DFT results

compound, symmetry, system, method, result, experimental value
ZrCuSiAs-type LaMnAsO, -, at 4 GPa, LDA, calculated min. direct gap 0.571 eV, "LaMnAsO (tetragonal, P4/nmm) at ambient pressure: band gap 1.07 eV (ceramic, DC resistivity)"
Y4Mn3ZnO12 (yttrium manganese zinc oxide), P-1, -, PBE+U, a 5.305 Å; unit-cell parameter b 5.699 Å; c-axis length 7.628 Å, -
InAl5As2Sb4, P3m1, -, LAK, directionally averaged hole effective mass (harmonic mean) 0.213 m₀, -
cubic Sr2NiMoO6, -, -, PBEsol, a 7.804 Å; volumetric mass density 5.951 g cm⁻³; nearest-neighbor distance averaged over all atoms 2.087 Å, -
MoReS2Te2, P3m1, +1% biaxial strain in the (0001) plane, PBE+D3(BJ), a 3.315 Å; c-axis length 25.77 Å; volumetric mass density 8.145 g cm⁻³; nearest-neighbor distance averaged over all atoms 2.534 Å; distance from molybdenum to the closest atom in its first coordination shell 2.438 Å; maximum first-shell Mo–neighbour separation r_max 2.693 Å, -
SnS2, Fd-3m, -, r2SCAN+rVV10, polycrystalline Poisson's ratio ν (Hill average) 0.232; vL (polycrystal) 4.545 km s⁻¹; transverse elastic wave velocity in the polycrystal 2.686 km s⁻¹; elastic Debye temperature θD 310.9 K, -
Ti-Rh-Al compound TiRhAl2, Pmc21, -, LDA, DOS within ~0.2 eV of EF 0.841 states/eV per atom, -
NiBi2S2Te2, -, sheet, PW91, magnetic moment per atom 0.28 Bohr magnetons per atom, -